compound & space group & case & experimental value & functional & atomic volume [A^3/atom] \\
\hline
K$_{2}$YBiS$_{4}$ & P2/m & +0.75% [100] uniaxial strain & - & r2SCAN & 26.7 \\
theta-Al$_{2}$O$_{3}$ & - & at 1.5 GPa & Al2O3 (C2/m) at ambient pressure: volume 9.37 Å³/atom (diffraction) & PET-OMAD-S (machine-learned potential) & 9.4 \\
LaInS$_{2}$ & R$\bar{3}$m & - & - & TM & 28.2 \\
CsBiF$_{4}$ & P4/mmm & - & - & r2SCAN & 18.8 \\
SrCa2F6 & P-31m & +0.8% biaxial strain in the (0001) plane & - & HSE06 & 17.1 \\
CsHS & P2$_{1}$/m & - & - & PET-OMat-S (machine-learned potential) & 32.4 \\
Zn4SSeTe2 & Cm, no. 8 & uniaxially strained by -1.5% along [010] & - & Stillinger-Weber (force field) & 24.8 \\
Al3GaP2As2 & Amm2 & +0.8% uniaxial strain along [100] & - & r2SCAN & 21.7 \\
ordered Nb$_{0.5}$Ta$_{1.5}$Si & Fmm2 & - & - & BEEF-vdW & 16.3 \\
V$_{6}$IrAl & Pm$\bar{3}$ & - & - & PBEsol & 13.3 \\
ordered Ta$_{0.5}$Nb$_{0.5}$P & Pmm2 & - & - & r2SCAN & 15.8 \\
TiSiC$_{2}$ & R3m & at 1.5 GPa & - & PET-OMAD-S (machine-learned potential) & 11.5 \\